Calculated properties

- PdO<sub>2</sub>F [No. 20], in the NiO<sub>2</sub>F lattice: DFT-r2SCAN Debye temperature from elastic wave velocities 392.2 K
- Zr<sub>2</sub>AgNi<sub>3</sub>In<sub>2</sub> [No. 115]: SevenNet-0 (machine-learned potential) (remark: doubtful: it relaxed to a cell whose proportions differ from the given one's by over 8%) bulk modulus B<sub>0</sub> 132 GPa
- MgSc<sub>2</sub>Pb<sub>2</sub> [No. 127]: DFT-PBEsol DOS near E<sub>F</sub> (about ±0.2 eV) 0.511 states/eV per atom
- Ag<sub>2</sub>ZnSiS<sub>2</sub>Te<sub>2</sub> [No. 5]: DFT-PBEsol cell volume per atom 24.4 Å3/atom
- Hg6Zn4Se2TeS7 [Pm]: PET-OMat-S (machine-learned potential) cell volume per atom 25.7 Å3/atom
- Ca2MnO3 [Immm], +2.4% uniaxial strain along [010]: OFR2 net magnetic moment μ 0.00 μB/atom
- AgMnZnAsTe<sub>4</sub> [No. 82]: BEEF-vdW orientationally averaged effective hole mass (harmonic average) 0.689 mₑ, largest single-site spin moment (m<sub>max</sub>) 4.202 μB
- PdIn [No. 12]: MACE-MPA-0 (machine-learned potential) Debye temperature from elastic wave velocities 246.5 K
- Cd<sub>2</sub>SnHg<sub>3</sub>Te<sub>6</sub> [No. 8]: DFT-r2SCAN formation enthalpy -0.22 eV per atom
- ordered RhAl<sub>0.625</sub>Ga<sub>0.375</sub> [No. 1], ordered, space group P1, 50% unlike pairs: PET-OMAD-S+D3(BJ) (machine-learned potential) formation enthalpy -0.82 eV per atom
- V<sub>4</sub>CuNi<sub>3</sub> [No. 42]: DFT-r2SCAN DOS near E<sub>F</sub> (about ±0.2 eV) 1.088 states/eV per atom
- KHSO3 [P-1]: TM (remark: doubtful: it includes the strain energy of another functional's geometry) formation enthalpy -1.48 eV per atom
- Rh<sub>4</sub>CoSi<sub>2</sub> [No. 166], spiral magnetic structure, 120° turn angle: DFT-PBEsol nearest-neighbor distance averaged over all atoms 2.434 Å
- Tl2BaPtO4 [I-4m2]: DFT-PBEsol (remark: doubtful: a missing or small moment may come from starting with too little spin, or none) formation enthalpy -1.07 eV per atom
- C2H10BN [P21/c]: r²SCAN+rVV10 electron effective mass 1.55 mₑ
- stannite Cu<sub>2</sub>HgSnS<sub>4</sub>, under biaxial strain of -2% in the (001) plane: N12-SX theoretical lowest direct band-gap energy E<sub>dir</sub> 0.849 eV [observed: unstrained Cu2HgSnS4 (I-42m): band gap 0.9 eV (powder, diffuse reflectance)]
- HfZrCr<sub>6</sub>N<sub>8</sub> [No. 69]: SevenNet-0 (machine-learned potential) (remark: not the ground state) formation enthalpy -0.76 eV per atom
- LuF<sub>3</sub> [No. 194]: WC theoretical lowest direct band-gap energy E<sub>dir</sub> 7.572 eV
- InAlS2 [R-3m]: DFT-HSE06 theoretical VBM–CBM gap 0.00 eV
- ScInC<sub>3</sub>N<sub>6</sub> [No. 8]: DFT-PBEsol (remark: doubtful) orientationally averaged effective hole mass (harmonic average) 1.393 mₑ
- Ti2CrIr2NiGa2 [P-4m2]: DFT (LDA) net magnetic moment μ 0.11 μB/atom
- γ-Ni<sub>2</sub>SiO<sub>4</sub>, uniaxial strain ε = -0.5% along [111]: DFT-HSE06 largest single-site spin moment (m<sub>max</sub>) 1.713 μB, total energy per atom referenced to zero strain 0.231 meV/atom, tension-positive uniaxial stress -1.411 GPa [observed: unstrained Ni2SiO4 (Pnma): ordered moment 2.03 μB (for Ni, 2 K, neutron powder diffraction)]
- defect chalcopyrite HgGa<sub>2</sub>Se<sub>4</sub> [No. 82], uniaxial strain ε = +3% along [001]: PET-OMat-S (machine-learned potential) cell volume per atom 27.4 Å3/atom
- Ba<sub>2</sub>CuH<sub>6</sub> [No. 139]: SevenNet-0 (machine-learned potential) formation enthalpy -0.35 eV per atom
- Zn₃Sr₃SeTeS₄ [C2]: DFT-PBEsol cell volume per atom 23.8 Å3/atom
- Hf4Ir3RhPt4Zn4 [P-43m]: MACE-MPA-0 (machine-learned potential) (remark: without LO-TO splitting) highest Γ-point phonon frequency 182 cm-1
- InSbSSe<sub>2</sub> [No. 156], uniaxial strain ε = -1% along [11-20]: r²SCAN+D3(BJ) mean transverse normal strain 0.414 %
- Hf<sub>2</sub>S [No. 194], uniaxial strain ε = -1.6% along [1-100]: SCAN+rVV10 theoretical VBM–CBM gap 0.00 eV
- Nb<sub>6</sub>WSi [No. 200], in the V<sub>6</sub>WSi lattice: DFT-r2SCAN Poisson's ratio (Voigt–Reuss–Hill average) 0.355, polycrystalline P-wave velocity 7.441 km s⁻¹, polycrystalline transverse sound velocity 3.525 km s⁻¹, Debye temperature from elastic wave velocities 496.4 K
- CsNaCd<sub>2</sub>P<sub>2</sub> [No. 99]: mTASK theoretical VBM–CBM gap 1.90 eV
- BaAuSn<sub>3</sub> [No. 107]: MACE-MPA-0 (machine-learned potential) cell volume per atom 29.8 Å3/atom [observed: volume 27.75 Å³/atom (293 K, diffraction)]
- Ca2Ag2GaSn3 [Cm], at 0.5 GPa: DFT-PBEsol Debye temperature from elastic wave velocities 211.1 K